First-principles data

Crystal	Space group	System	Method	Remark	Result	experimental value
Mg5RhPd5Bi	P4/nmm	-	DFT-r2SCAN	-	density 8.14 g/cm³; energy above competing phases 57 meV/atom; cohesive energy 3.64 eV/atom; states at Fermi level 0.36 per eV per atom	-
Tb6IrI10	P-1	-	DFT-HSE06	4f levels left out	calculated least direct gap 0.54 eV	-
Cu4NiAl3S8	P-4	-	DFT-r2SCAN	-	volume 18.1 Å³ per atom	-
CaTh4(AsO4)6	P1	-	DFT-r2SCAN	-	electronic permittivity by r2SCAN 3.26	-
Cd5OS4	I-4m2	-	G0W0 with spin-orbit coupling	-	calculated band gap 1.89 eV	-
Lu2HfSnS6	Pm	-	r²SCAN+rVV10	-	energy of formation -1.73 eV per atom	-
CrSi2-type WAl2	P6_222	-	DFT-HSE06	-	density 8.67 g/cm³; energy above competing phases 190 meV/atom	-
(0001) Be2AlCN surface	P6_3cm	-	DFT-r2SCAN	may be polar	surface energy 1.14 J/m²	-
Fe3AlSi2	P6/mmm	-	DFT-r2SCAN	-	volume 13.5 Å³ per atom	-
Ba4Cu5Ag	C2/m	-	DFT-r2SCAN	-	calculated band gap 0.00 eV	-
GeOsSe	Pmn2_1	-	DFT-r2SCAN	-	calculated least direct gap 1.03 eV	-
K2Ra2BaO4	R-3m	-	DFT-r2SCAN	-	density 6.05 g/cm³; energy above competing phases 23 meV/atom; cohesive energy 4.10 eV/atom	-
Sc12Hf11WN24	P-6m2	-	DFT-r2SCAN	-	density 9.23 g/cm³; energy above competing phases 29 meV/atom; cohesive energy 7.06 eV/atom; states at Fermi level 0.13 per eV per atom	-
In	I4/mmm	(101) surface	DFT-r2SCAN	-	work function 3.91 eV	In (I4/mmm): work function 4.12 eV
(001) VO[BO2F(OH)] surface	P-1	-	r²SCAN+U+rVV10	-	ionization potential 7.84 eV	-
GeNbVTe4	P2_1	-	DFT-HSE06	-	calculated least direct gap 1.20 eV; calculated band gap with spin-orbit coupling 0.51 eV	-